Calculated properties

* zinc-blende CdSe (F-43m): OFR2 average electron effective mass 0.07 m0 [experiment: CdSe (F-43m): electron mass 0.119 m_e (film, doped, 10.5 nm, 4.2 K, cyclotron resonance)]